Calculated properties

MACE-MPA-0 (machine-learned potential) predicts that In3Ga5Sb5As3 [No. 25] has a volume of 30 Å³ per atom.

SOGGA gives Ti3NbC2N2 [No. 166] (under an applied pressure of 6 GPa) a volume of 10 Å³ per atom.

PET-MAD-S 1.6 (machine-learned potential) gives BaNiO3 [No. 186] (+1.5% (0001) biaxial strain) (remark: doubtful) a volume of 14 Å³ per atom. Measurements on unstrained BaNiO3 (P63mc) find a volume of 13.20 Å³/atom (diffraction).

rev-vdW-DF2 gives InNbS3 [No. 11] (-1% (100) biaxial strain) a volume of 20 Å³ per atom.

PET-OMat-S (machine-learned potential) predicts that Sc3P2Bi [No. 194] (ε_[0001] = -1.5%, uniaxial) has a volume of 21 Å³ per atom.

GFN1-xTB (tight binding) predicts that Cu7Tl [Fm-3m] has a volume of 16 Å³ per atom.

optB86b-vdW gives MgPt4PdSb [P4/mmm] a volume of 17 Å³ per atom.

AM05 predicts that TiFeN [No. 129] (parallel spin alignment) has a volume of 10 Å³ per atom.

DFT (r2SCAN) gives NpRh2Ge2 [I4/mmm] (+1.5% uniaxial strain along [001]) a volume of 18 Å³ per atom.

WC predicts that CsBr3 [No. 166] (remark: doubtful: it relaxed to a cell whose proportions differ from the given one's by over 8%) has a volume of 53 Å³ per atom.

DFT-PBEsol gives K2TaNbO6 [No. 8] a volume of 13 Å³ per atom.

DFT-PBEsol predicts that Ca6W2N6O [No. 148] (under an applied pressure of 9 GPa) has a volume of 15 Å³ per atom.

PET-MAD-S 1.6 (machine-learned potential) gives W4Ge3Si5 [Cm] (+1.2% biaxial strain in the (010) plane) a volume of 14 Å³ per atom.

MACE-MPA-0 (machine-learned potential) predicts that Nb2WTa5 [No. 44] has a volume of 18 Å³ per atom.

SevenNet-0 (machine-learned potential) predicts that Ta2VFe3 [No. 166] (+4.5% (0001) biaxial strain) has a volume of 14 Å³ per atom.

DFT-PBEsol gives FeSi-type RuSi a volume of 13 Å³ per atom.

DFT-PBEsol predicts that NaBiTi2O6 [No. 146] (+1.2% (0001) biaxial strain) has a volume of 12 Å³ per atom.

PET-OMat-S (machine-learned potential) predicts that FeIr3 [No. 221] has a volume of 14 Å³ per atom.

CHGNet 0.3.0 (machine-learned potential) gives GaCoF6 [No. 148] (ε_[0001] = +1.5%, uniaxial) a volume of 12 Å³ per atom.

PET-OMat-S (machine-learned potential) gives La6GdSe8 [No. 225] (-3.6% (001) biaxial strain) a volume of 28 Å³ per atom.

DFT-PBEsol gives Sr3Zn [No. 123] a volume of 39 Å³ per atom.

DFT-PBEsol gives PuNi3 [No. 221] a volume of 13 Å³ per atom. When PuNi3 (R-3m) is measured, the volume is 14.64 Å³/atom (diffraction).

r²SCAN-L gives AlSb [P63/mmc] a volume of 23 Å³ per atom. Measurements on AlSb (F-43m) find a volume of 28.86 Å³/atom (diffraction).

DFT (r2SCAN) predicts that Sr2Cu2MgO2Se2 [No. 139] (under an applied pressure of 16 GPa) has a volume of 14 Å³ per atom.

rMS-RPBEl gives Ga2AlN2P [No. 156] (under an applied pressure of 15 GPa) a volume of 13 Å³ per atom.

MACE-MPA-0 (machine-learned potential) predicts that Sc3C2Ge [No. 194] (-0.75% (11-20) biaxial strain) has a volume of 15 Å³ per atom.

r²SCAN+D3(BJ) gives ZrMo3S6Te2 [No. 156] a volume of 21 Å³ per atom.

DFT (r2SCAN) gives Fr2PtF5 [P4/mmm] a volume of 23 Å³ per atom.

SOGGA11 predicts that Ti2CoAl3 [No. 65] has a volume of 15 Å³ per atom.

DFT-PBEsol predicts that Al2BN2As [No. 156] has a volume of 12 Å³ per atom.

DFT (r2SCAN) gives Cd4ZnS4Se [No. 160] a volume of 25 Å³ per atom.

PET-MAD-S 1.6+D3(BJ) (machine-learned potential) predicts that C6H9FO4 [No. 19] (under an applied pressure of 2 GPa) has a volume of 8 Å³ per atom. In experiments on C6H9FO4 (P212121) at ambient pressure, the volume is 8.98 Å³/atom (150 K, diffraction).